CaEuH2Se (space group P3m1)
functional: r2SCAN+U, with Eu²⁺ and U = 5 eV
position of the lowest unoccupied 4f level (r2SCAN+U): 9.5 eV
highest filled 4f level in r2SCAN+U: -0.8 eV

Cs2RbK(O2)2 (space group C2), gap: HSE06, wavelength: 589, thickness: 500
functional: r2SCAN with independent particles and HSE06's gap, at 589 nm
index of refraction at λ = 589 nm (if hν is below the direct bandgap): 1.71
optical birefringence at λ = 589 nm (provided ħω is below the direct bandgap): 0.109

Mg4FeH6 (space group Cmmm), gap: HSE06, wavelength: 589, thickness: 500
functional: r2SCAN with independent particles and HSE06's gap, where absorption reaches 1 per μm
remark: by direct transitions alone, 0.17 eV above the indirect gap
optical absorption edge taken at α = 1 μm⁻¹: 1.58 eV

CaH2 (space group Fm-3m)
functional: r2SCAN+rVV10
crystal density: 1.78 g/cc
energy above the convex hull of competing phases: 34 meV per atom
cohesion energy: 2.96 eV atom⁻¹
observed: CaH2 (Pnma): cohesive energy = 2.75 eV per atom; CaH2 (orthorhombic, Pnma): density = 1.9 g/cm³ (calculated from unit cell)

Cs2PtTe2 (space group Immm)
functional: HSE06
calculated electronic band gap: 1.73 eV

PdTiF8 (space group Imm2)
functional: PBE
heat of formation: -2.25 eV atom⁻¹

NaGdS2 (space group R-3m)
functional: r2SCAN+rVV10
magnetization M: 0.00 μ_B/atom
observed: saturation moment per atom = 1.8 μB (powder, 0.5 K, SQUID magnetometry)

ZrTiTe4 (space group C2/m)
functional: r2SCAN+rVV10
heat of formation: -0.93 eV atom⁻¹

LiGaSi2O6 (space group Cc)
functional: r2SCAN
heat of formation: -2.61 eV atom⁻¹

Rb2CdPdCl6 (space group Fm-3m)
functional: r2SCAN+rVV10
mean atomic volume: 26.2 Å³ per atom

Li2MgCl4 (space group Imma)
functional: PBE
crystal density: 2.06 g/cc
energy above the convex hull of competing phases: 8 meV per atom
cohesion energy: 3.37 eV atom⁻¹

NaCo3O6 (space group Cmcm)
functional: r2SCAN+U
crystal density: 4.31 g/cc
energy above the convex hull of competing phases: 40 meV per atom

Mn2Se3 (space group P-3m1), transition: Curie
functional: r2SCAN linear response
linear-response Curie–Weiss temperature Θ_CW: 883 K
width of the magnon spectrum calculated by linear response: 159 meV
D_sw (linear response): 354 meV Å²

K3BeF5 (space group Fm-3m)
functional: r2SCAN+rVV10
crystal density: 2.43 g/cc
energy above the convex hull of competing phases: 62 meV per atom
cohesion energy: 4.45 eV atom⁻¹

CsFeO2 (space group Ima2)
functional: HSE06
E_g^HSE06: 4.81 eV

Fe2Sc3Ga3S12 (space group P63)
functional: r2SCAN
magnetization M: 0.00 μ_B/atom

SrB2C6 (space group P6/mmm)
functional: LDA
mean atomic volume: 12.0 Å³ per atom

U3Hf9Re2 (space group P63/mmc)
functional: r2SCAN
mean atomic volume: 21.3 Å³ per atom

Gd3InO6 (space group C2/m)
functional: r2SCAN
heat of formation: -3.22 eV atom⁻¹

Li2Ag3Ni2F10 (space group I4/mmm)
functional: r2SCAN+U
crystal density: 5.25 g/cc
energy above the convex hull of competing phases: 82 meV per atom

YNiB2 (space group Pnma)
functional: r2SCAN
calculated electronic band gap: 0.00 eV

La2CoSnO6 (space group P21/c)
functional: r2SCAN+U
crystal density: 6.97 g/cc
energy above the convex hull of competing phases: -5 meV per atom

KPrO2 (space group R-3m)
functional: r2SCAN
mean atomic volume: 18.1 Å³ per atom
observed: volume = 17.83 Å³/atom (diffraction)

Tl2CoI4 (space group P21)
functional: r2SCAN+U+rVV10
magnetization M: 0.00 μ_B/atom

V2N3 (space group P-3m1)
functional: r2SCAN
mean atomic volume: 10.8 Å³ per atom

BeWN2 (space group Pnnm)
functional: r2SCANh
mean atomic volume: 8.8 Å³ per atom

Pr2Lu4O9 (space group Cm)
functional: r2SCAN
crystal density: 8.85 g/cc
energy above the convex hull of competing phases: 45 meV per atom

Ba2OICl (space group Ima2)
functional: r2SCAN+rVV10
heat of formation: -2.72 eV atom⁻¹

CuCrP2S6 (space group Cc)
functional: PBE
magnetization M: 0.00 μ_B/atom

Sr3Ta5O15 (space group P4/mmm), compare: mixture
functional: PBE
DFT-PBE atomic volume: 13.92 Å³ per atom
energy of formation calculated with the PBE functional: -2.983 eV atom⁻¹

cubic perovskite RbSnBr3 (space group Pm-3m)
functional: r2SCAN+rVV10
heat of formation: -1.27 eV atom⁻¹

La6NiBr10 (space group P-1)
functional: r2SCAN+rVV10
mean atomic volume: 34.3 Å³ per atom